Simulation summary

Q: What does MACE-MPA-0 (machine-learned potential) give for copper (space group No. 139)?
A: The mean atomic volume is 12.1 Å3/atom.
When Cu (Fm-3m) is measured, the volume is 11.83 Å³/atom (diffraction).

Task: estimate the non-SCC DFTB (tight binding) result for silicon(IV) oxide (space group No. 46) (-2% strain applied along the [100] axis).
Answer: mean atomic volume 16.8 Å3/atom
Measurements on unstrained SiO2 (P3221) find a volume of 12.55 Å³/atom (diffraction).

Q: What does r2SCAN give for zinc-blende aluminum monophosphide (+3.6% strain applied along the [110] axis)?
A: The mean atomic volume is 20.9 Å3/atom.

Q: What does PET-OMat-S (machine-learned potential) give for GaAlPAs (space group P3m1) (-1% biaxial strain in the (0001) plane)?
A: The mean atomic volume is 21.9 Å3/atom.

Task: estimate the LDA result for SnSi4C5 (space group R3m).
Answer: mean atomic volume 11.1 Å3/atom

Q: What does SevenNet-l3i5 (machine-learned potential) give for D022 MoAl3 (+1.6% strain applied along the [110] axis)?
A: The mean atomic volume is 15.3 Å3/atom.
Experimentally, unstrained MoAl3 (Cm) has a volume of 15.11 Å³/atom (diffraction).

Task: estimate the PET-OMAD-S+D3(BJ) (machine-learned potential) result for Al2SeS (space group No. 156) (+1.5% isotropic strain within the (0001) plane).
Answer: mean atomic volume 22.3 Å3/atom

Q: What does PBE+D3(BJ) give for AgInSn (space group No. 107)?
A: The mean atomic volume is 22.6 Å3/atom.

Q: What does MACE-MPA-0 (machine-learned potential) give for disilver selenide (space group No. 224) (under 0.5 GPa pressure)?
A: The mean atomic volume is 31.0 Å3/atom.
Measurements on Ag2Se (P212121) at ambient pressure find a volume of 19.80 Å³/atom (diffraction).

Q: What does MACE-MPA-0 (machine-learned potential) give for C14 Laves phase TiFe2 (space group P63/mmc) (-1% biaxial strain in the (11-20) plane)?
A: The mean atomic volume is 12.7 Å3/atom.
Experimentally, unstrained TiFe2 (P63/mmc) has a volume of 13.00 Å³/atom (diffraction).

Q: What does r2SCAN give for Mg2Bi2O7 (space group No. 12)?
A: The mean atomic volume is 14.7 Å3/atom.

Q: What does LDA give for cubic indium mononitride (-1.5% isotropic strain within the (001) plane)?
A: The mean atomic volume is 15.1 Å3/atom.
Measurements on unstrained InN (P63mc) find a volume of 15.39 Å³/atom (diffraction).

Task: estimate the PBEsol result for Al3NAs2 (space group P3m1).
Answer: mean atomic volume 18.3 Å3/atom

Q: What does PET-MAD-S 1.6 (machine-learned potential) give for Nb5MoC3N3 (space group No. 156)?
A: The mean atomic volume is 10.9 Å3/atom.

Task: estimate the PBE result for TiNb (space group No. 65).
Answer: mean atomic volume 17.5 Å3/atom

Q: What does SevenNet-l3i5 (machine-learned potential) give for PtNi3Ge2Si2 (space group No. 6)?
A: The mean atomic volume is 13.7 Å3/atom.

Task: estimate the LDA result for SiIn (space group No. 225).
Answer: mean atomic volume 20.9 Å3/atom

Q: What does PW91 give for ZrTi7N4 (space group Cm) (-2% biaxial strain in the (001) plane)?
A: The mean atomic volume is 12.7 Å3/atom.

Q: What does EAM (force field) give for B2 CoAl (space group Pm-3m) (at 6 GPa)?
A: The mean atomic volume is 12.6 Å3/atom.

Task: estimate the PET-OMat-S (machine-learned potential) result for Fe2MnNiB2 (space group Fmm2).
Answer: mean atomic volume 9.1 Å3/atom

Task: estimate the PET-OMAD-S (machine-learned potential) result for MgCd2ZnO4 (space group Cm).
Answer: mean atomic volume 13.9 Å3/atom

Q: What does MACE-MPA-0 (machine-learned potential) give for beta-YPS (+0.5% strain applied along the [001] axis)?
A: The mean atomic volume is 13.5 Å3/atom.
Experiment gives unstrained Y2Si2O7 (C2/m) a volume of 12.91 Å³/atom (100 K, diffraction).

Q: What does PBE+U give for LiPVO4 (space group No. 63)?
A: The mean atomic volume is 10.5 Å3/atom.

Q: What does PBEsol give for HfTiZr2O8 (space group P-42m) (-1% uniaxial strain along [001])?
A: The mean atomic volume is 10.6 Å3/atom.